Crystal; Space group; System; Method; Remark; Result; observed
V3C; Pmmn, orthorhombic; -; r2SCAN; -; energy of formation -0.40 eV per atom; -
Ti3TaCo4; P4/mmm, tetragonal; -; r2SCAN; doubtful: it includes the strain energy of another functional's geometry; energy of formation -0.21 eV per atom; -
CoPt2Al2; Imm2, orthorhombic; constrained to the CoAg2Al2 lattice; r2SCAN; doubtful; "density of states within about 0.2 eV of the Fermi level 0.644 states/eV per atom; spin polarisation near the Fermi level -56.97 %"; -
TiRuSi; P-62m, hexagonal; -; mBEEF; -; energy of formation -0.86 eV per atom; -
Al4SiO8; C2/m; -1.2% biaxial strain in the (001) plane; PET-OMat-S+D3(BJ) (machine-learned potential); -; volume 9.4 Å³ per atom; -
Li3In2; R-3m; -; r2SCAN; -; density of states within about 0.2 eV of the Fermi level 0.199 states/eV per atom; -
NdPd2Sn2; I4/mmm, tetragonal; ε = -3% along [100], all other strain components zero; PBEsol+SOC; -; "largest spin moment on one atom 3.127 μB; largest orbital moment on one atom, in size 2.318 μB"; -
La3Pt2CuIn3; P-62m; +1.5% shear strain between [0001] and [1-100]; PBEsol; -; "density of states within about 0.2 eV of the Fermi level 0.618 states/eV per atom; energy relative to the unstrained cell 0.814 meV/atom; shear stress 0.760 GPa"; -
IrCuAl2; Cmme, orthorhombic; P = 1.5 GPa; HSE06; -; volume 13.2 Å³ per atom; -
Mg3CdSn2O6; P4mm; -; HSE06; -; theoretical band gap 0.94 eV; -
Ta3ReS6Se2; Imm2, orthorhombic; -; mBEEF; doubtful: it includes the strain energy of another functional's geometry; energy of formation -0.80 eV per atom; -
CeOF; P63/mmc; -; r2SCAN; -; volume 13.6 Å³ per atom; -
Ga3N2P; Cmc21, orthorhombic; -; HSE06; -; energy of formation -0.43 eV per atom; -
BaPdBi2; Cmcm, orthorhombic; -; r2SCAN; -; volume 31.2 Å³ per atom; -
delafossite cuprous ferrite; R-3m, rhombohedral; -; vdW-DF-C09; -; net moment 1.08 μB per atom; saturation moment per atom = 1.25 μB (delafossite, rhombohedral, powder, in a saturating field, 8 K, pulsed-field magnetization)
Zr6C2O; P42/mnm; -; r2SCAN; -; volume 16.7 Å³ per atom; -
B2 CoFe; -; ε = +1.6% along [001], all other strain components zero; mTASK; -; net moment 2.47 μB per atom; unstrained CoFe (Pm-3m): saturation moment per atom = 2.4 μB (nearly complete atomic order)
Ru2PdNiSiGe3; P1; P1 order with 17% unlike pairs; N12; doubtful: it includes the strain energy of another functional's geometry; energy of formation -0.51 eV per atom; -
MnFePtNi; P4mm; at 12 GPa; PBEsol; "not the ground state; doubtful: the cell's symmetry or starting geometry may have kept it from a lower structure"; "lattice constant a 3.022 Å; lattice constant c 5.092 Å; density 13.02 g/cm³; mean distance to the nearest neighbour 2.372 Å; shortest distance from Ni to its first shell of neighbours 2.408 Å; longest distance from Ni to its first shell of neighbours 3.022 Å"; -
NaMnAs; P4/nmm, tetragonal; P = 4.5 GPa; PBEsol+DMFT; -; "largest lasting moment of a d shell in the paramagnet 2.163 μB; largest instantaneous moment of a d shell 2.759 μB"; -
SnTeS4; P-1, triclinic; P-1 ordering, 50% unlike pairs; GW (G0W0@r2SCAN); -; theoretical band gap 1.84 eV; -
C6H2Ga2Cl2O4; P-1; +0.8% uniaxial strain along [100]; r2SCAN+D3(BJ); -; volume 12.9 Å³ per atom; -
Cr3Ir13; Amm2, orthorhombic; -; HSE06; -; energy of formation -0.08 eV per atom; -
Nb2MoO8; Cmm2, orthorhombic; -; WC; -; volume 14.0 Å³ per atom; -